Simulation summary

[GGA-PBE] ordered Cd0.5Hg0.5Se0.5Te0.5 (R3m, #160), (11-20)-oriented surface, 8.9 Å film: ionization potential (IP) = 5.22 eV
[PET-OMat-S (machine-learned potential)] Ta2NbGe4Si2 (C222): K_0 = 160 GPa
[r²SCAN] ordered Mg0.5Zn0.5Se (P4/mmm, #123): maximum zone-centre phonon frequency ω_max of the modelled cell = 235.9 1/cm, ΔH_mix relative to MgSe (Fm-3m) and ZnSe (Fm-3m) = 13.68 meV/atom
[r²SCAN] rhombohedral perovskite cesium germanium trichloride, (11-20)-oriented surface, 7.7 Å film: average nearest-neighbor distance = 2.574 Å, film thickness measured between the outermost atomic centers = 6.796 Å, minimum atomic pair distance r_min = 2.317 Å
[GGA-PBEsol] wurtzite Si0.5Ge0.5 (P63mc, #186), (10-10)-oriented surface, 10.3 Å film, hydrogen-capped: electron affinity (EA) = 3.64 eV
[r2SCAN+rVV10] CoTiSi4 (Amm2, #38): density of electronic states g(E) within roughly 0.2 eV on either side of the Fermi level = 0.535 states/eV per atom
[LDA+U] copper(I) oxide (Cu2O) (Pn-3m, #224), neutral interstitial O (O_i), 24-atom cell: total spin magnetic moment of the cell = 2.001 μ_B, highest spin magnetic moment among all atomic sites = 0.469 μ_B
[GGA-PBE] pyrite FeS2 (Pa-3), (001) surface, 5.3 Å film (remark: doubtful): ionization potential (IP) = 4.51 eV
[GGA-PBEsol] CoMnP (Pnma, #62): magnetic moment per atom = 0.96 μB/atom; vs experiment: saturation moment per atom = 1.01 μB (powder, magnetization)
[r²SCAN] ordered Ga0.8Al0.2As (Cm, #8), (010)-oriented surface, 8.0 Å film: ionization potential (IP) = 5.29 eV
[LAK] wurtzite aluminum nitride (P63mc, #186), (10-10)-oriented surface, 5.4 Å film: electron affinity (EA) = 2.94 eV; vs experiment: AlN (wurtzite, P63mc): electron affinity = 1.9 eV (298 K)
[rev-vdW-DF2] Ti2CoNiSi8 (Cmmm), neutral Si-on-Ti antisite, 24-atom cell, from the pure elements (remark: doubtful: it includes the strain energy of another functional's geometry): energy of formation = 3.56 eV
[GGA-PBE] C54 TiSi2 (Fddd), (001) surface, 6.4 Å film: work function φ = 3.78 eV; vs experiment: TiSi2 (Fddd): work function = 3.95 eV
[r²SCAN] calcium carbide (CaC2) (I4/mmm, #139), (001)-oriented surface, 9.5 Å film: E_surf = 0.71 J/m^2
[MACE-MPA-0 (machine-learned potential)] Zn3CdMg2O6 (Cm, #8): heat of formation = -1.89 eV per atom
[HSE06@PBE] Zn3Mg4O7 (Cm, #8), neutral O vacancy (VO) (site 1 of 7), 28-atom cell: computed maximum gap around the Fermi energy = 2.798 eV, computed HOMO-LUMO gap = 2.798 eV
[SCAN] CdSe, (10-10) film, about 8 Å thick, with Te for the outermost Se: ionization potential (IP) = 5.30 eV
[PET-OMat-S (machine-learned potential)] In6PAs3Sb2 (Cm, #8), substitutional Sn impurity at the In site (SnIn) (site 2 of 6), 1 in 12: ΔE_sub = 0.14 eV
[PBE+D4] InGaSeS, sheet (remark: doubtful): electron affinity (EA) = 4.36 eV
[PET-OMat-S (machine-learned potential)] fcc ruthenium, (001)-oriented surface, 3.8 Å film: E_surf = 2.85 J/m^2
[GGA-PBEsol] AlGaInSb3 (Cm, #8), neutral Cu interstitial (Cu_i), 36-atom cell, from the pure elements: energy of formation = 1.47 eV
[PBE+D3(BJ)] Pt3TaSSe7 (P3m1, #156), neutral Pt vacancy (VPt) (site 3 of 3), 36-atom cell, from the pure elements: energy of formation = 3.02 eV
[PET-MAD-S 1.6+D3(BJ) (machine-learned potential)] rhombohedral antimony triselenide (R-3m, #166): cell volume per atom = 27.1 Å³ per atom; vs experiment: Sb2Se3 (Pnma): volume = 27.09 Å³/atom (diffraction)
[r2SCAN+D3(BJ)] Sn2SSe3 (P21/m), sheet, 2 layers: direction-averaged hole mass m_h (harmonic mean) = 0.332 m_0